Computed values

Calculations on Ni_I⁰ in ILiNi₂O₆ (space group R3, No. 146) (supercell of 40 atoms) with HSE06 (remark: doubtful) yield a computed largest energy gap near the Fermi level of 1.878 eV.
With OFR2, we obtain for Cd_Te⁰ (site 3 of 3) in ordered Cd₀.₅Hg₀.₅S₀.₅Te₀.₅ (space group P3m1, No. 156) (supercell of 36 atoms) a computed energy of the lowest unoccupied state relative to the highest occupied state of 0.020 eV.
Calculations on Cu substituting for Mg in MgZn2Se3 (space group I-4m2) (20% Cu) with TM yield a total magnetization of the cell of 0.911 Bohr magnetons and a max. atomic spin moment ms of 0.279 Bohr magnetons.
With DD-RSH-CAM, we obtain for a neutral Te vacancy in Rb2KTeH (space group P4/mmm) (40-atom cell) a computed largest energy gap near the Fermi level of 2.327 eV and a computed energy of the lowest unoccupied state relative to the highest occupied state of 1.691 eV.
With r²SCAN, we obtain for Mn_Cu in quadruple perovskite Cu₃Fe₄O₁₂Sr (substituted fraction x = 1/6) (remark: doubtful: differences from other cells or methods may come from unequal k-meshes, smearings or other settings) a max. atomic spin moment ms of 3.461 Bohr magnetons.
With HSE06, we obtain for Nb_Ta⁰ in C₃Nb₃TaV₂ (space group P3m1, No. 156) (supercell of 36 atoms) a mean density of states in a window of roughly ±0.4 eV centred on EF of 0.309 states/eV per atom.
Calculations on a (11-20)-oriented surface of CuNiSiSr (space group R3m, No. 160) (thickness t = 6.1 Å) with HSE06 yield a mean density of states in a window of roughly ±0.2 eV centred on EF of 0.522 states/eV per atom.
With r2SCAN+rVV10, we obtain for a two-dimensional (2D) nanosheet of CoS₃Sb (space group C2/m, No. 12) (2-layer slab) an ionisation energy of 5.21 eV.
With SG4, we obtain for Br₆NaTa (space group C2/m, No. 12) (remark: doubtful: it includes the strain energy of another functional's geometry) a formation enthalpy of -1.12 eV atom⁻¹.
Calculations on Ru_Co in Al₂CoRh (space group Fm-3m, No. 225) (substituted fraction x = 1/8) with HISS yield a mean density of states in a window of roughly ±0.4 eV centred on EF of 0.153 states/eV per atom.
Calculations on a slab cut parallel to the (10-10) plane of PtSi₂Y₃Zn₃ (about 12 Å thick, orientation given in the ordered crystal's axes, with lanthanum in place of the outermost yttrium) with PBEsol yield an electron work function of 2.61 eV.
Calculations on a (001)-oriented surface of Al₂AuCa (space group Cmcm, No. 63) (thickness t = 14.0 Å) with HSE06 yield an electron work function of 4.14 eV.
Calculations on Br₄HgInPbTl (space group Cm, No. 8) with MS0 yield a harmonic mean of the directional hole effective masses of 0.706 m₀.
With r²SCAN, we obtain for Cd_In (next to 1 As and 3 Sb) in ordered In₀.₅Al₀.₅As₀.₅Sb₀.₅ (space group R3m, No. 160) (substituted fraction x = 1/8) a cell length a of 4.305 Å, a unit cell dimension c of 43.01 Å, an average distance from the dopant site to its 4 nearest neighbors of 2.710 Å and a relative change in volume per atom of -0.582 %.
Calculations on a (100)-oriented surface of In₂Te (space group Cmcm, No. 63) (thickness t = 4.3 Å) with PBEsol yield a specific surface energy of 0.35 J/m^2.
Calculations on a (10-10)-oriented surface of As₃Ga₄In₂Sb₃ (space group P31m, No. 157) (thickness t = 12.7 Å) with HSE06 yield a conduction band minimum below the vacuum level of 3.80 eV.
Calculations on V_Sb⁰ (next to 4 Ga) in AlGa₄InSb₆ (space group P2, No. 3) (supercell of 24 atoms) with HSE06 (remark: doubtful) yield a computed largest energy gap near the Fermi level of 0.460 eV, a total magnetization of the cell of 0.250 Bohr magnetons and a max. atomic spin moment ms of 0.023 Bohr magnetons.
Calculations on V_In⁰ (next to 2 In and 8 La) in In₃La₅ (space group C2/c, No. 15) (supercell of 32 atoms) with HSE06 yield a mean density of states in a window of roughly ±0.4 eV centred on EF of 0.824 states/eV per atom.
Calculations on H₂O₅V₂ (space group C2/m, No. 12) with GAM yield a total magnetic moment per atom of 0.22 μB per atom.
With RS-DDH, we obtain for Cl substituting for I (site 1 of 2) in Na2GaI3 (space group C2/m) (1 in 15) a computed largest energy gap near the Fermi level of 4.015 eV and a computed energy of the lowest unoccupied state relative to the highest occupied state of 4.015 eV.
Calculations on Hf_Sc in GaNiPdSc (space group F-43m, No. 216) (substituted fraction x = 1/8) with r²SCAN yield a cell length a of 6.185 Å, an average distance from the dopant site to its 8 nearest neighbors of 2.662 Å and a relative change in volume per atom of 0.264 %.
Calculations on a (001) film of CmAs (about 12 Å thick, with Sn for the outermost Cm) with TM yield a mean density of states in a window of roughly ±0.2 eV centred on EF of 0.232 states/eV per atom, a spin polarization near the Fermi level of 25.98 % and a max. atomic spin moment ms of 6.673 Bohr magnetons.
With HSE06, we obtain for the (110) surface of Cd2ZnSe3 (space group Cmc21) (8.2 Å film) a computed minimum vertical band gap of 2.615 eV. Experimentally, bulk Cd2ZnSe3 (alloy, P63mc) has a band gap of 1.99 eV (295 K, photoluminescence).
With r²SCAN, we obtain for AgBa₂Pb₂Zn (space group C2/m, No. 12) (remark: doubtful: it includes the strain energy of another functional's geometry) a formation enthalpy of -0.52 eV atom⁻¹.
Calculations on Te_I in AgI₂Rb (space group I-4m2, No. 119) (substituted fraction x = 1/18) with LDA yield a computed largest energy gap near the Fermi level of 1.542 eV and a computed energy of the lowest unoccupied state relative to the highest occupied state of 0.092 eV.
Calculations on CsKLiSb (space group P2₁/m, No. 11) with HSE06 yield a computed energy gap of 1.57 eV.
Calculations on Ba₂O₄Sc (space group I4/mmm, No. 139) with HSE03 yield a computed energy gap of 0.00 eV.
Calculations on Niᵢ⁰ in In₄NiPd (space group Fmmm, No. 69) (supercell of 24 atoms) with r2SCAN+rVV10 yield a mean density of states in a window of roughly ±0.4 eV centred on EF of 0.417 states/eV per atom.
With mBEEF, we obtain for AuCuIn₄ (space group P4/mmm, No. 123) a mean atomic volume of 22.0 Å³/atom.
Calculations on Al₂MoO₉Sr₃ (space group P-3m1, No. 164) with LDA yield a computed largest energy gap near the Fermi level of 2.799 eV and a computed energy of the lowest unoccupied state relative to the highest occupied state of 1.396 eV.
Calculations on As_S in PtRh₂S₄ (space group I4₁/amd, No. 141) (substituted fraction x = 1/16) with SevenNet-l3i5 (machine-learned potential) (remark: doubtful) yield a substitution energy of 0.23 eV.
With r²SCAN, we obtain for a (100)-oriented surface of ordered In₀.₆Ga₀.₄P₀.₂Sb₀.₈ (space group Imm2, No. 44) (thickness t = 4.4 Å) a computed energy gap of 1.01 eV.